SCAN+rVV10 gives TiSnPtSe6 (P312) (at 6 GPa) a volume of 21.2 Å³/atom.
GFN1-xTB (tight binding) predicts that monoclinic PbBi<sub>2</sub>Te<sub>2</sub>Se<sub>2</sub> (P2/m, no. 10) (uniaxial strain ∥ [100]: +1.5%) has a volume of 28.0 Å³/atom.
CHGNet 0.3.0 (machine-learned potential) predicts that vacancy-ordered double perovskite Cs<sub>2</sub>TeCl<sub>6</sub> (Fm-3m, no. 225) has a volume of 35.5 Å³/atom. Experiment gives it a volume of 31.65 Å³/atom (diffraction).
DFT-PBEsol gives tetragonal Cu<sub>2</sub>HgSnS<sub>4</sub> (I-42m, no. 121) a volume of 21.0 Å³/atom.
DFT (r2SCAN) gives orthorhombic MgZn<sub>2</sub>Te<sub>3</sub> (Imm2, no. 44) a volume of 30.2 Å³/atom.
SevenNet-l3i5+D3(BJ) (machine-learned potential) predicts that tetragonal MgCu<sub>2</sub>F<sub>12</sub> (P-4m2, no. 115) has a volume of 13.7 Å³/atom.
DFT (r2SCAN) predicts that orthorhombic K<sub>2</sub>SnAs<sub>2</sub> (Ibam, no. 72) (uniaxial strain ∥ [010]: +1.6%) has a volume of 34.2 Å³/atom.
r2SCAN+rVV10 predicts that trigonal CoNi<sub>2</sub>Sn<sub>3</sub> (P-3m1, no. 164) has a volume of 15.3 Å³/atom.
r2SCAN+SOC predicts that Zr<sub>2</sub>InN MAX phase (uniaxial strain ∥ [0001]: -0.5%) has a volume of 17.4 Å³/atom.
HSE06+D3 gives rhombohedral CdBi<sub>2</sub>S<sub>4</sub> (R-3m, no. 166) (uniaxial strain ∥ [1-100]: +1.5%) a volume of 24.6 Å³/atom.
DFT-PBEsol gives Cs2PtF6 (P-3m1) a volume of 18.4 Å³/atom.
DFT-PBEsol gives orthorhombic La<sub>4</sub>RuAu<sub>3</sub> (Pmm2, no. 25) a volume of 25.6 Å³/atom.
rev-vdW-DF2 gives trigonal Ca<sub>2</sub>PbCl<sub>6</sub> (P-31m, no. 162) a volume of 28.9 Å³/atom.
DFT (r2SCAN) predicts that orthorhombic FePd<sub>2</sub>PtNi<sub>4</sub> (Pmmm, no. 47) has a volume of 12.6 Å³/atom.
SevenNet-0 (machine-learned potential) gives rhombohedral Mg<sub>4</sub>RhPd<sub>2</sub>Ag (R-3m, no. 166) ((11-20)-plane biaxial strain: +3%) a volume of 17.0 Å³/atom.
PET-OMat-S (machine-learned potential) gives orthorhombic MnCo (Cmmm, no. 65) (remark: not the ground state) a volume of 10.8 Å³/atom.